Computed values

## K$_{10}$N$_3$Cl in P$\bar{6}$m2
PW91 results
cell volume per atom: 35.8 A^3/atom

## TaMoSe$_4$, isolated sheet
DFT (LDA) results
remark: doubtful: it includes the strain energy of another functional's geometry
enthalpy of formation: -0.69 eV atom⁻¹

## Sc2Ge2Te5 in P-3m1, P-3m1 order with 29% unlike pairs
rev-vdW-DF2 results
lattice parameter a: 4.169 Å
c-axis lattice parameter: 17.06 Å
crystallographic density D$_x$: 5.647 g/cm3
avg. NN distance r$_{NN}$: 2.915 Å

## PbSb in I$\bar{4}$m2
MACE-MPA-0 (machine-learned potential) results
cell volume per atom: 31.3 A^3/atom

## B2NAs in P3m1, at 2 GPa
GFN1-xTB (tight binding) results
cell volume per atom: 10.4 A^3/atom

## LiAlO$_2$ in P3m1
DFT-PBEsol results
cell volume per atom: 10.0 A^3/atom
experiment: LiAlO2 (P41212): volume 10.52 Å³/atom (diffraction)

## H$_2$TaNbO$_6$ in R3
MS2 results
calculated E$_g$: 2.57 eV

## ordered Ge$_{1.5}$Si$_{1.5}$N$_4$ in C2
HSE06@PBE results
calculated E$_g$: 4.22 eV